Ir2Cu (P-3m1); DFT (r2SCAN); volume per atom: 13.5 Å³ per atom
Nb2V2C3 (C2/m); DFT (r2SCAN); formation energy per atom: -0.66 eV per atom
Sn3Ti2 (Cmce), (111) surface; DFT (r2SCAN); surface energy γ: 1.05 J/m^2
Sn4Mn6ScGe2 (P6/mmm); DFT (r2SCAN); ΔE for the lowest-energy site swap of two unlike atoms: 0.53 eV
C14 Mn2Ta; DFT (PBEsol); volume per atom: 12.7 Å³ per atom; vs experiment: volume = 13.26 Å³/atom (diffraction)
GaFe6B2 (Immm); DFT (r2SCAN); compression modulus: 188 GPa
CsNa5As2 (Immm); r2SCAN+rVV10; calculated smallest direct gap: 0.28 eV; bandgap calculated with spin–orbit coupling (SOC): 0.25 eV
K2HgTe2 (Ibam); r2SCAN+rVV10 (remark: with most of the surface rearranged); elongation of the equilibrium crystal shape: 1.005; particle flatness (Wulff model): 1.15; Wulff area fraction of the main facet family: 28 %; ⟨γ⟩_Wulff: 0.26 J/m^2; energy of formation for a particle 5 nanometres in size: -0.806 eV per atom; sphericity of the equilibrium crystal shape: 0.92
Te2SeO7 (Pmn21), (010) surface; DFT (r2SCAN); surface energy γ: 0.22 J/m^2
MoSi2-type PdZr2; DFT (PBEsol); elastic shear modulus: 52 GPa; Young's modulus (Y): 139 GPa
alpha-AgGaO2 (R-3m); hybrid DFT (HSE06); formation energy per atom: -1.28 eV per atom
PbPdY (F-43m); DFT (r2SCAN); magnetic moment: 0.00 μB/atom
Co2Mg3O7 (P2/c); DFT (r2SCAN); magnetic moment: 0.00 μB/atom
Cd2CaP2 (P-3m1); hybrid DFT (HSE06); calculated smallest direct gap: 1.60 eV; bandgap calculated with spin–orbit coupling (SOC): 1.58 eV; vs experiment: band gap = 1.58 eV (powder, photoluminescence)
FeCd31O16Te16 (C2); DFT (r2SCAN); compression modulus: 66 GPa
GdI2 (P6_3/mmc); r2SCAN+rVV10; volume per atom: 36.4 Å³ per atom
MoNb (Cmmm), (112) surface; DFT (r2SCAN); work function φ: 4.08 eV
FeAlTiO5 (Cmc21); r2SCAN+U; volume per atom: 10.8 Å³ per atom
Li3CuFe2O6 (C2/m); DFT (r2SCAN); formation energy per atom: -1.67 eV per atom
Pt5Pr (P6/mmm), (11-21) surface; DFT (r2SCAN); work function φ: 4.69 eV
Cu3Ni2La3 (Cmcm), species: C; DFT (r2SCAN); energy given off on taking up solid C: 0.42 eV per C atom; mass of C taken up in step 1 relative to initial sample mass: 3.7 %
Sn4Ca7SrSe16 (C2/m); HSEsol; volume per atom: 28.4 Å³ per atom
TaZn3 (Pm-3m); RPA on RPBE's orbitals, for r2SCAN's lowest face; surface formation energy calculated within the random-phase approximation (RPA): 2.25 J/m^2
Ta2LaGe2 (I4/mmm); DFT (r2SCAN); volume per atom: 20.7 Å³ per atom